{"compound": "CaWO4", "space_group": "I41/a", "system": "-3% biaxial strain in the (001) plane", "method": "HSE06@PBE", "computed minimum direct band gap [eV]": 5.854}
{"compound": "TiSnSe", "space_group": "P3m1", "method": "DFT (PBE)", "electronic DOS in a window of about ±0.2 eV centered on the Fermi energy [states/eV per atom]": 0.709, "avg. Fermi velocity vF [10⁵ m/s]": 3.689}
{"compound": "Bi1 Fe2 O6 Ti1", "space_group": "R3", "method": "HSEsol", "magnetic moment [Bohr magnetons per atom]": 0.10}
{"compound": "Mo3ReS8", "space_group": "Pmm2", "system": "+1% uniaxial strain along [001]", "method": "GFN1-xTB (tight binding)", "remark": "doubtful: it relaxed to a cell whose proportions differ from the given one's by over 8%", "electronic DOS in a window of about ±0.4 eV centered on the Fermi energy [states/eV per atom]": 0.233, "strain-induced change in total energy [meV per atom]": 0.501, "uniaxial tensile stress (negative in compression) [GPa]": 1.026}
{"compound": "InBPAs", "space_group": "R3m", "system": "on the lattice of GaBPAs", "method": "DFT (r2SCAN)", "electronic DOS in a window of about ±0.2 eV centered on the Fermi energy [states/eV per atom]": 0.167, "avg. Fermi velocity vF [10⁵ m/s]": 4.093}
{"compound": "Al1 C1 Mn3", "space_group": "Pm-3m", "system": "spins ferromagnetic", "method": "rSCAN", "magnetic moment [Bohr magnetons per atom]": 1.25, "experiment": "Al1 C1 Mn3 (Pm-3m): net moment 0.72 μB/atom (extrapolated to 0 K, from the saturation magnetisation, on an induction-melted alloy)"}
{"compound": "Ba3 O9 Ta1 Ti2", "space_group": "P4/mmm", "system": "at 6 GPa", "method": "DFT (r2SCAN)", "electronic DOS in a window of about ±0.4 eV centered on the Fermi energy [states/eV per atom]": 0.185}
{"compound": "YScAlN3", "space_group": "I4mm", "method": "DFT (PBEsol)", "mean atomic volume [Å3/atom]": 11.7}